Computed values

Calculations on Rb4PbP2S8 (space group Ibam) with r2SCAN+rVV10 yield a nearest neighbours (P–S) of 2.03 Å, a nearest neighbours (Pb–S) of 3.11 Å and a nearest neighbours (Rb–S) of 3.21 Å. With r²SCAN, we obtain for hexagonal SnNi2Mg (space group P6_3/mmc, #194) a volume of 15 Å³ per atom. In experiments on SnNi2Mg (Fm-3m), the volume is 14.17 Å³/atom (diffraction). Calculations on V2CrMn (space group F-43m) with r²SCAN yield a colour CIELAB (L*) of 80, a colour CIELAB (a*) of -1, a colour CIELAB (b*) of -4 and a colour CIELAB (C*) of 4. With r2SCAN+rVV10, we obtain for hexagonal Sr3Ba2Sb3 (space group P6_3/mcm, #193) an electrons outside the atoms per formula unit of 0.26. Calculations on Zn2(SeO4)(TeO3) (space group P21) with r²SCAN yield a bulk over shear modulus of 2.03, a longitudinal sound speed of 4.05 km/s, a transverse sound speed of 2.21 km/s, a mean sound speed of 2.46 km/s, a Debye temperature of 307 K and a minimum lattice thermal conductivity of 0.83 W/(m K). Calculations on monoclinic VNbO4 (space group C2/c, #15) with r2SCAN+U yield an elastic constant (C11) of 350 GPa, an elastic constant (C12) of 75.7 GPa, an elastic constant (C13) of 253 GPa, an elastic constant (C22) of 206 GPa, an elastic constant (C23) of 126 GPa and an elastic constant (C33) of 366 GPa. With r²SCAN, we obtain for monoclinic KBC9N3F5 (space group P2_1/c, #14) a bulk modulus of 11 GPa. With r²SCAN, we obtain for cubic Ni4MgNdH7 (space group F-43m, #216) a mean Bader basin volume (Nd) of 18.5 Å³, a mean Bader basin volume (Mg) of 5.5 Å³, a mean Bader basin volume (Ni) of 12.4 Å³ and a mean Bader basin volume (H) of 5.4 Å³.